First-principles data

Compound & Space group & System & Theory & Remark & CBM depth below vacuum [eV] & experimental value \\
\hline
AgCrS2 & R3m & (11-20) surface, 6.9 Å film & DFT (LDA) & - & 4.87 & - \\
4H-SiC & P63mc & (10-10) surface, 10.7 Å film, hydrogen-capped & DFT-r2SCAN & - & 2.23 & - \\
SnSeS & Imma & (110) surface, 10.6 Å film & DFT-PBEsol & - & 5.30 & - \\
Bi2Te3 & R-3m & sheet, 2 layers & DFT (LDA) & - & 4.62 & Bi2Te3 (R-3m): electron affinity 5.2 eV \\
monoclinic Zn$_{3}$CdO$_{4}$ & Cm & (010) surface plane, 6.6-Å-thick slab & DFT-PBE & - & 4.82 & - \\
zinc blende SnC & - & (110) surface plane, 9.0 Å layer with hydrogen surface passivation & HSE06@PBE & - & 2.49 & - \\
CuPt-ordered In$_{2}$PAs & - & (11$\bar{2}$0) surface plane, 6.3-Å-thick slab & DFT-r2SCAN & - & 4.45 & - \\
GeBiSbTe4 & R3m, no. 160 & two-dimensional crystal, 2L & LAK & doubtful & 4.90 & - \\
LiCoPO4 & I-4 & (100) surface, 11.9 Å film & WC & - & 5.13 & - \\
rhombohedral MgGaScO$_{4}$ & R3m & (11$\bar{2}$0) surface plane, 8.3-Å-thick slab & DFT-PBEsol & - & 2.64 & - \\
3R-MoSSe & R3m & two-dimensional (2D) nanosheet, 2 layers thick & r²SCAN+D3(BJ) & doubtful & 3.82 & - \\
monoclinic Sn$_{4}$S$_{3}$Se & Pm & two-dimensional (2D) nanosheet, layer number N = 1 & HSE06@PBE & doubtful & 3.15 & - \\
tetragonal ThCl$_{4}$ & I4$_{1}$/amd & (110) surface plane, 17.9-Å-thick slab & DFT-r2SCAN & - & 4.46 & - \\
tetragonal PbSnO$_{2}$ & P4/nmm & two-dimensional (2D) nanosheet, 2 layers thick & DFT-r2SCAN & - & 3.57 & - \\
rhombohedral BiTlS$_{2}$ & R$\bar{3}$m & (11$\bar{2}$0) surface plane, 4.1-Å-thick slab & rSCAN & - & 3.06 & - \\
α-SnSe & Pnma & sheet, 2 layers & DFT-HSE06 & - & 3.37 & SnSe (orthorhombic (GeS-type, Pnma)): electron affinity 4.03 eV ((100) face, photoemission plus optical absorption) \\
monoclinic ZnCdCl$_{4}$ & P2/m & two-dimensional (2D) nanosheet, layer number N = 1 & PBE0@PBE & - & 2.99 & - \\
WMoSe4 & - & sheet & DFT-PBEsol & - & 3.70 & - \\
rhombohedral GeSb$_{2}$S$_{2}$Te$_{2}$ & R3m & two-dimensional (2D) nanosheet, layer number N = 1 & DFT-HSE06 & doubtful & 4.71 & - \\
SiO2 & Pna21 & (100) surface, 10.2 Å film & PBE+D4 & - & 4.30 & SiO2 (amorphous): electron affinity 0.9 eV (300 K, approximate) \\
In2SeS & R3m & sheet, 2 layers & BLYP+D3 & doubtful & 4.86 & - \\
orthorhombic GaInN$_{2}$ & Pmc2$_{1}$ & (010) surface plane, 11.7-Å-thick slab & HSE06@PBE & - & 4.43 & - \\
monoclinic Ga$_{5}$P$_{4}$As & Cm & (010) surface plane, 5.9-Å-thick slab & WC & - & 4.94 & - \\
In2GaAlAs4 (indium gallium aluminum arsenide) & Cm & (010) face, 10.4 Å thick film & DFT-PBEsol & - & 4.25 & - \\
monoclinic Sr$_{2}$CN$_{2}$Cl$_{2}$ & C2/m & (100) surface plane, 9.5-Å-thick slab & DFT-PBEsol & - & 1.21 & - \\
rhombohedral ZnHgMg$_{2}$Te$_{4}$ & R3m & (11$\bar{2}$0) surface plane, 11.4-Å-thick slab & DFT-PBE & - & 3.97 & - \\
Bi2BrCl5 & - & sheet & PBE+D3(BJ) & doubtful & 4.17 & - \\
monoclinic W$_{2}$S$_{3}$Se & Cm & two-dimensional (2D) nanosheet, layer number N = 1 & DFT-HSE06 & doubtful & 3.29 & - \\
GaSe & - & sheet & DFT-r2SCAN & - & 3.48 & - \\
rhombohedral GaInAsSb & R3m & (11$\bar{2}$0) surface plane, 8.5-Å-thick slab & r²SCAN+SOC & - & 3.89 & - \\
trigonal Zn$_{2}$BeSSe$_{2}$ & P3m1 & (11$\bar{2}$0) surface plane, 3.8-Å-thick slab & DFT-HSE06 & - & 2.64 & - \\
t-ZrO$_{2}$ & - & (100) surface plane, 7.2-Å-thick slab & DFT-r2SCAN & - & 2.19 & ZrO2 (phase not stated): electron affinity 2.07 eV \\